[HISS] Pd₄Sn (P2/m) (remark: doubtful: it relaxed to a cell whose proportions differ from the given one's by over 8%): average volume per atom = 17 Å3/atom
[PBEsol0] HgPb₅Se₃Te₃ (P3m1): average volume per atom = 30 Å3/atom
[r2SCAN] InLaSSe (Pm): average volume per atom = 26 Å3/atom
[r2SCAN0] Cd6Be2Se5Te3 (P3m1): average volume per atom = 28 Å3/atom
[r2SCAN] Cl₆Cs₂LiRh (P3̄m1): average volume per atom = 27 Å3/atom
[LAK] NbW₃ (Fm3̄m): average volume per atom = 17 Å3/atom
[PET-OMat-S (machine-learned potential)] wolframite-type InO₄V (P2/c): average volume per atom = 12 Å3/atom [lab value: InO4V (Cmcm): volume 13.53 Å³/atom (diffraction)]
[HSE12s] AuCuI₄RbTl (C2), +0.5% [100] uniaxial strain: average volume per atom = 42 Å3/atom
[PBEsol] Ge2SiN4 (Imma): average volume per atom = 9 Å3/atom
[optB86b-vdW] CaGe₂PtZn (I4̄m2): average volume per atom = 19 Å3/atom
[PET-OMat-S (machine-learned potential)] monoclinic O₂Zr: average volume per atom = 12 Å3/atom [lab value: volume 11.72 Å³/atom (diffraction)]
[r2SCAN] HgPb₂Sn₂Te₅ (Imm2): average volume per atom = 32 Å3/atom
[MACE-MPA-0 (machine-learned potential)] Ru₇Ti (Fm3̄m): average volume per atom = 14 Å3/atom
[PET-OMat-S (machine-learned potential)] Bi₃In₄P (P4̄3m): average volume per atom = 36 Å3/atom
[HSE03] GeHg₂Se₂Si (Pc) (remark: doubtful: it relaxed to a cell whose proportions differ from the given one's by over 8%): average volume per atom = 28 Å3/atom
[PET-OMAD-S (machine-learned potential)] Mg₂O₄Ti (C2/m): average volume per atom = 12 Å3/atom
[PBEsol] 2H-CuAlO2 (P63/mmc), +2% biaxial strain in the (11-20) plane: average volume per atom = 10 Å3/atom [lab value: unstrained CuAlO2 (P63/mmc): volume 9.99 Å³/atom (diffraction)]
[PBEsol] Ca₄I₅P (C2/m): average volume per atom = 34 Å3/atom
[PBEsol] Mo₄S₇Te (R3m): average volume per atom = 18 Å3/atom
[LDA] In (Cmcm): average volume per atom = 25 Å3/atom [lab value: In (I4/mmm): volume 26.14 Å³/atom (diffraction)]
[TPSS] Fe₂GeSi (P4/mmm): average volume per atom = 11 Å3/atom
[LDA] Cl₂MoO₂ (Pmc2₁): average volume per atom = 22 Å3/atom
[LDA] Co₂W (Fd3̄m) (remark: doubtful): average volume per atom = 11 Å3/atom
[PET-MAD-S 1.6 (machine-learned potential)] CaCuMgSi2 (I-4m2): average volume per atom = 18 Å3/atom
[PBEsol] ZrAuAl2 (P4/mmm): average volume per atom = 17 Å3/atom
[HSE06] LaGe5 (Immm), +2.25% biaxial strain in the (100) plane: average volume per atom = 22 Å3/atom
[SCAN+rVV10] BeCdO2 (I-42d), -1% uniaxial strain along [100]: average volume per atom = 10 Å3/atom
[PBEsol] Ba4Pd4Te3Se (Imm2): average volume per atom = 27 Å3/atom
[r2SCAN] AsK₂O₈PSr₂ (Amm2): average volume per atom = 16 Å3/atom
[PBEsol] Ca₂PbSn₃Te₆ (C2) (remark: doubtful: it relaxed to a cell whose proportions differ from the given one's by over 8%): average volume per atom = 32 Å3/atom
[BEEF-vdW] Cu2CdSnTe4 (I-42m): average volume per atom = 32 Å3/atom
[LDA] NaLiK2S2 (C2): average volume per atom = 24 Å3/atom